DFT results

r2SCAN+rVV10 predicts that Ti2WO7 (P21/m) has a bulk modulus of 107 GPa.

r2SCAN meta-GGA gives GdNi4Au (F-43m) a bulk modulus of 157 GPa.

r2SCAN meta-GGA predicts that BaSn (Cmcm) has a bulk modulus of 31 GPa.

r2SCAN meta-GGA predicts that Th3Ni2CuIn3 (P-62m) has a bulk modulus of 99 GPa.

r2SCAN meta-GGA predicts that TiVAs (I4/mmm) has a bulk modulus of 166 GPa.

r2SCAN meta-GGA predicts that Cu2ZrIn (Fm-3m) has a bulk modulus of 130 GPa.

r2SCAN meta-GGA predicts that RbY2F7 (Cmmm) has a bulk modulus of 61 GPa.

GGA-PBE gives Lu2Pd4ZnSn (P4/mmm) a bulk modulus of 113 GPa.

r2SCAN meta-GGA predicts that SrPbZr2S6 (Pmc21) has a bulk modulus of 77 GPa.

r2SCAN meta-GGA gives Zr3Ni2CuAl3 (P-62m) a bulk modulus of 142 GPa.

r2SCAN meta-GGA gives ScNi2Al3 (P6/mmm) a bulk modulus of 130 GPa.

r2SCAN meta-GGA predicts that CaAuSi (P-6m2) has a bulk modulus of 55 GPa.

r2SCAN meta-GGA gives HfCuGe2 (P4/nmm) a bulk modulus of 131 GPa.

r2SCAN meta-GGA predicts that MoB3 (R-3m) has a bulk modulus of 280 GPa.

r2SCAN meta-GGA gives NaAcTi2O6 (Fm-3m) a bulk modulus of 196 GPa.

r2SCAN meta-GGA gives LuZrNi2H6 (Amm2) a bulk modulus of 138 GPa.

r2SCAN meta-GGA predicts that Ti2W3Ru3 (P4/mmm) has a bulk modulus of 270 GPa.

r2SCAN meta-GGA gives CaCu5-type GdCu5 a bulk modulus of 121 GPa.

r2SCAN meta-GGA predicts that ZrTaAlB6 (P-6m2) has a bulk modulus of 253 GPa.

r2SCAN+rVV10 gives P8Cl (C2/m) a bulk modulus of 30 GPa.

r2SCAN+rVV10 predicts that Rb3Mg2HgBi3 (Cmme) has a bulk modulus of 20 GPa.

r2SCAN+rVV10 predicts that Ag2UCl6 (P321) has a bulk modulus of 45 GPa.

r2SCAN meta-GGA gives EuCu5 (P6/mmm) a bulk modulus of 102 GPa.

r2SCAN meta-GGA predicts that L12 Pd3Sn has a bulk modulus of 167 GPa.

r2SCAN meta-GGA gives Eu2C6S (P-3m1) a bulk modulus of 121 GPa.

r2SCAN meta-GGA predicts that γ-P3N5 has a bulk modulus of 102 GPa. Measurements on P3N5 (Imm2) find a bulk modulus of 116 GPa (powder, synchrotron XRD in a diamond anvil cell to 32.6 GPa).

r2SCAN meta-GGA gives KNaRh4As4 (P4/mmm) a bulk modulus of 54 GPa.

r2SCAN meta-GGA gives CaZnGe (P63/mmc) a bulk modulus of 57 GPa.

GGA-PBE predicts that ZrGa4 (I4/mmm) (no spin) has a bulk modulus of 85 GPa.

r2SCAN meta-GGA gives YGeNbO6 (P312) a bulk modulus of 170 GPa.

r2SCAN+rVV10 predicts that EuICl (Pnma) has a bulk modulus of 37 GPa.

r2SCAN meta-GGA gives Sc3IrC4 (Immm) a bulk modulus of 201 GPa.